Simulation summary

SevenNet-0 (machine-learned potential) predicts that Cd3ZnSe2Te2 [P3m1] (-3% uniaxial strain along [0001]) has an energy difference ΔE with respect to the unstrained lattice of 3.825 meV atom⁻¹ and a tension-positive uniaxial stress of -1.253 GPa.

LDA gives tetragonal scandium zirconium carbide (ScZr2C3) [I4/mmm] an a of 3.264 Å, a unit cell dimension c of 13.84 Å, a density ρ of 5.935 g/cm³, an average nearest-neighbor distance ⟨d_NN⟩ of 2.299 Å, a minimum first-shell distance around Zr of 2.290 Å and a longest Zr bond length in the first coordination shell of 2.316 Å.

PBE gives karrooite (MgTi2O5) [Cmcm] an enthalpy of formation of -3.01 eV/atom. Experiment gives MgTi2O5 (Cmcm) a formation enthalpy of -2509 kJ/mol, or -3.251 eV/atom (298 K, NIST-JANAF thermochemical tables).

PBE predicts that trigonal Sn2GeSi [P3m1] has a volume per atom of 28.9 Å3/atom.